Simulation summary

trigonal barium iridium platinum oxide BaIrPtO6 (P312, No. 149), neutral interstitial Pt (Pt_i), calculated in a cell of 27 atoms; LAK; theoretical width of the largest electronic gap close to E_F: 0.326 eV; theoretical gap between the highest occupied and lowest unoccupied levels: 0.086 eV
KGeCl3 (P-1), neutral Cl vacancy (4-fold site), 30-atom cell; PBEsol; theoretical width of the largest electronic gap close to E_F: 1.806 eV; theoretical gap between the highest occupied and lowest unoccupied levels: 0.559 eV
monoclinic MgZnSi2O6 (C2/c, No. 15), substitutional Cd on the Zn site (Cd_Zn), 1/4 substitution; DD-PBE0; theoretical width of the largest electronic gap close to E_F: 7.342 eV; theoretical gap between the highest occupied and lowest unoccupied levels: 7.342 eV
rhombohedral gallium sulfide GaS (R-3m, No. 166), substitutional Zr on the Ga site (Zr_Ga), 1/14 substitution; BEEF-vdW; theoretical width of the largest electronic gap close to E_F: 0.807 eV; theoretical gap between the highest occupied and lowest unoccupied levels: 0.000 eV; vs lab value: GaS (3-layer polytype, R-3m): band gap = 2.55 eV (film, room-temperature photoluminescence)
monoclinic magnesium hafnium zirconium nitride Mg2HfZrN4 (P2/m, No. 10), substitutional Y on the Zr site (Y_Zr), 1/4 substitution; r2SCAN; theoretical width of the largest electronic gap close to E_F: 1.631 eV; theoretical gap between the highest occupied and lowest unoccupied levels: 0.000 eV
monoclinic Ge8SSe7 (Pm, No. 6), substitutional Br on the Se site (Br_Se) (site 3 of 5), 1/14 substitution; HSE06; theoretical width of the largest electronic gap close to E_F: 1.265 eV; theoretical gap between the highest occupied and lowest unoccupied levels: 0.000 eV
SrPbHf2O6 (Amm2), Se substituting for O (site 4 of 4), 1 in 18; PBEsol; theoretical width of the largest electronic gap close to E_F: 2.878 eV; theoretical gap between the highest occupied and lowest unoccupied levels: 2.878 eV
orthorhombic Ba2SiO4 (Pnma, No. 62); HSE06; theoretical width of the largest electronic gap close to E_F: 6.420 eV; theoretical gap between the highest occupied and lowest unoccupied levels: 6.420 eV
rhombohedral Sc8In4Al4ON15 (R3m, No. 160); LAK; theoretical width of the largest electronic gap close to E_F: 1.604 eV; theoretical gap between the highest occupied and lowest unoccupied levels: 0.000 eV
CuIn4AlSe8 (P-42m); HSE06; theoretical width of the largest electronic gap close to E_F: 1.289 eV; theoretical gap between the highest occupied and lowest unoccupied levels: 1.289 eV
monoclinic In2B5N7 (Cm, No. 8), substitutional Al on the B site (Al_B) (site 4 of 5), 1/15 substitution; GW (G0W0 from r2SCAN); theoretical width of the largest electronic gap close to E_F: 1.581 eV; theoretical gap between the highest occupied and lowest unoccupied levels: 1.581 eV
trigonal lithium radium iron fluoride LiRaFeF6 (P312, No. 149); AM05+U; theoretical width of the largest electronic gap close to E_F: 4.104 eV; theoretical gap between the highest occupied and lowest unoccupied levels: 4.104 eV
perovskite KTaO3; HSE03; theoretical width of the largest electronic gap close to E_F: 3.240 eV; theoretical gap between the highest occupied and lowest unoccupied levels: 3.240 eV; vs lab value: band gap = 3.4 eV
FrTlCl3 (R-3), Cs substituting for Fr, 1 in 6; PBE0-1/3 (remark: doubtful); theoretical width of the largest electronic gap close to E_F: 3.487 eV
monoclinic gallium aluminum nitride Ga4Al3N7 (Cm, No. 8), substitutional Zn on the Ga site (Zn_Ga) (site 4 of 4), 1/8 substitution; HSE06; theoretical width of the largest electronic gap close to E_F: 3.566 eV; theoretical gap between the highest occupied and lowest unoccupied levels: 0.000 eV
β-KSiH3 (Pnma); HISS; theoretical width of the largest electronic gap close to E_F: 3.612 eV; theoretical gap between the highest occupied and lowest unoccupied levels: 3.612 eV
triclinic nickel vanadium fluoride NiV2F12 (P-1, No. 2); HSE06; theoretical width of the largest electronic gap close to E_F: 3.174 eV; theoretical gap between the highest occupied and lowest unoccupied levels: 3.174 eV; largest on-site spin moment: 1.796 μB
orthorhombic WMoS2Te2 (Pmm2, No. 25); sX-LDA; theoretical width of the largest electronic gap close to E_F: 0.848 eV; theoretical gap between the highest occupied and lowest unoccupied levels: 0.848 eV
Ag2HgSiS2Se2 (Fmm2); HLE16; theoretical width of the largest electronic gap close to E_F: 1.020 eV; theoretical gap between the highest occupied and lowest unoccupied levels: 1.020 eV
tetragonal Cs-Rb-Mg-Bi compound CsRbMg2Bi2 (P4mm, No. 99); HISS; theoretical width of the largest electronic gap close to E_F: 1.156 eV; theoretical gap between the highest occupied and lowest unoccupied levels: 1.156 eV
monoclinic SnGe3O8 (C2, No. 5); PBEsol+D3(BJ); theoretical width of the largest electronic gap close to E_F: 2.769 eV; theoretical gap between the highest occupied and lowest unoccupied levels: 2.769 eV
monoclinic Si (P21/m, No. 11), substitutional C dopant (C_Si) (site 6 of 9), 1/36 substitution; HSE06; theoretical width of the largest electronic gap close to E_F: 1.043 eV; theoretical gap between the highest occupied and lowest unoccupied levels: 1.043 eV; vs lab value: undoped Si (diamond structure, Fd-3m): band gap = 1.12 eV
monoclinic SrAuSbTe3 (P21/m, No. 11), substitutional Si on the Sb site (Si_Sb), 1/4 substitution; PBEsol; theoretical width of the largest electronic gap close to E_F: 0.446 eV; theoretical gap between the highest occupied and lowest unoccupied levels: 0.000 eV
orthorhombic Ga5AlAs4Sb2 (Pmm2, No. 25); DD-r2SCANH; theoretical width of the largest electronic gap close to E_F: 0.981 eV; theoretical gap between the highest occupied and lowest unoccupied levels: 0.981 eV